DFT-PBEsol gives dhcp Al [P63/mmc] a V/N of 16.3 Å3/atom. In the lab, Al (Fm-3m) shows a volume of 16.60 Å³/atom (diffraction).
DFT-PBE predicts that Y2TaNbO8 [C222, orthorhombic] (+1.2% axial strain in the [001] direction) has a largest Y–ligand distance in the first coordination shell of 2.168 Å and an average strain perpendicular to the loading direction of -0.500 %.
DFT-PBEsol gives Ti3AlN4 [R-3m, rhombohedral] a lowest optical phonon frequency at Γ (imaginary shown as negative) of 179.3 cm^-1.
DFT-PBE gives Mn2FePtNi4 [Pmm2, orthorhombic] a density of states N(E) averaged over approximately E_F ± 0.2 eV of 1.114 states/eV per atom, a spin polarisation in the vicinity of the Fermi level of 20.49 % and a largest atomic spin magnetic moment of 3.185 Bohr magnetons.